Simulation summary

Crystal & Space group & System & Functional & Remark & Volume [Å³/atom] & experimental value \\
\hline
Co-Cu-Sn compound Co$_{3}$Cu$_{3}$Sn$_{2}$ & #25 & -1.5% uniaxial strain along [010] & GGA-PBEsol & - & 13 & - \\
Al$_{4}$PAs$_{2}$Sb & #8 & - & GGA-PBEsol & - & 24 & - \\
Ti$_{8}$CN$_{7}$ & #65 & +3% biaxial strain in the (001) plane & PET-OMat-S (machine-learned potential) & - & 10 & - \\
matlockite (PbFCl) & P4/nmm & - & GGA-PBEsol & - & 20 & volume 20.40 Å³/atom (diffraction) \\
HfSiO$_{4}$ & #5 & - & SevenNet-0 (machine-learned potential) & - & 23 & HfSiO4 (I41/amd): volume 10.73 Å³/atom (diffraction) \\
VW$_{2}$CN$_{2}$ & #8 & -1.5% biaxial strain in the (010) plane & GGA-PBEsol & - & 9 & - \\
NaBS$_{2}$ & #160 & - & GGA-PBE & - & 18 & NaBS2 (R-3c): volume 20.65 Å³/atom (diffraction) \\
Ag-Cu-Al compound Ag$_{2}$Cu$_{3}$Al$_{3}$ & #12 & at 6 GPa & r²SCAN & - & 14 & - \\
MgSiO$_{3}$ ilmenite & - & - & PW91 & - & 9 & volume 8.75 Å³/atom (diffraction) \\
Ni-Cu compound NiCu$_{2}$ & #225 & - & GGA-PBEsol & - & 13 & - \\
GeSiO$_{4}$ & #3 & - & PET-MAD-S 1.6 (machine-learned potential) & - & 13 & - \\
Hf$_{4}$ZrC$_{2}$N$_{3}$ & #44 & +1% biaxial strain in the (001) plane & MACE-MPA-0 (machine-learned potential) & - & 12 & - \\
Rb-Li-Au compound RbLiAu$_{2}$ & #123 & at 2 GPa & GGA-PBEsol & - & 20 & - \\
Zn4GeSiO8 & I-4 & - & SevenNet-l3i5+D3(BJ) (machine-learned potential) & - & 12 & - \\
scandium vanadium carbide Sc$_{5}$V$_{2}$C$_{7}$ & #65 & - & GGA-PBE & - & 12 & - \\
Zn$_{2}$SSe & #156 & - & PET-MAD-S 1.6 (machine-learned potential) & - & 21 & - \\
strontium copper tungsten sulfide Sr$_{2}$CuWS$_{6}$ & #225 & - & PET-OMat-S (machine-learned potential) & - & 22 & - \\
Co2PtNiSi4 & Pm & - & SevenNet-l3i5 (machine-learned potential) & - & 13 & - \\
orthorhombic BaH$_{2}$ & - & - & SevenNet-l3i5+D3(BJ) (machine-learned potential) & - & 18 & volume 18.54 Å³/atom (diffraction) \\
platinum telluride PtTe$_{2}$ & #164 & - & PBE+D3(BJ) & - & 24 & volume 24.43 Å³/atom (diffraction) \\
titanium platinum cobalt silicide TiPt$_{2}$CoSi$_{4}$ & #6 & - & GGA-PBE & - & 15 & - \\
Pb2GaSbO6 & P4/mmm & +2% biaxial strain in the (100) plane & PET-OMAD-S (machine-learned potential) & - & 13 & - \\
barium strontium ruthenium oxide BaSrRu$_{2}$O$_{6}$ & #225 & -1% biaxial strain in the (111) plane & SevenNet-0 (machine-learned potential) & - & 13 & - \\
half-Heusler LuPtBi & #216 & - & GGA-PBE & - & 25 & - \\
zirconium tin selenide ZrSnSe$_{4}$ & #10 & -1.5% biaxial strain in the (100) plane & DFT-LDA & - & 24 & - \\
Ru-Rh compound Ru$_{3}$Rh & #187 & -1% biaxial strain in the (0001) plane & PET-MAD-S 1.6 (machine-learned potential) & - & 13 & - \\
gallium titanium oxide Ga$_{2}$TiO$_{5}$ & #15 & -0.8% uniaxial strain along [010] & optB88-vdW & - & 11 & - \\
Mn-Pt compound Mn$_{3}$Pt & #115 & -0.75% biaxial strain in the (001) plane & SevenNet-0 (machine-learned potential) & doubtful & 13 & unstrained Mn3Pt (Pm-3m): volume 14.08 Å³/atom (diffraction) \\
indium gallium aluminum oxide In$_{2}$GaAlO$_{6}$ & #146 & - & SevenNet-l3i5 (machine-learned potential) & - & 11 & - \\
YInAlN3 & P4mm & - & GGA-PBEsol & - & 12 & - \\
palladium selenide Pd$_{4}$Se & #114 & +1% biaxial strain in the (001) plane & r²SCAN & - & 16 & - \\
In2PSb & P3m1 & - & PBE+D3(BJ) & - & 30 & - \\